Computed values

| Compound | Space group | Functional | Result | observed |
|---|---|---|---|---|
| D03 AlFe3 | - | r²SCAN+rVV10 | formation energy per atom -0.14 eV/atom | formation enthalpy -78 kJ/mol (assessed experimental data) |
| Rh2S3 | Pbcn, #60 | vdW-DF2 | cell parameter a 8.849 Å; lattice constant b 6.229 Å; c-axis lattice parameter 6.402 Å | a = 8.462, b = 5.985, c = 6.138 Å (diffraction, on the paper's own axes) |
| ZrW2O8 | P213 | B3LYP | theoretical band gap Eg 5.49 eV | band gap 4.0 eV (powder) |
| AgHf | P4/nmm, #129 | hybrid DFT (HSE06) | formation energy per atom -0.10 eV/atom | - |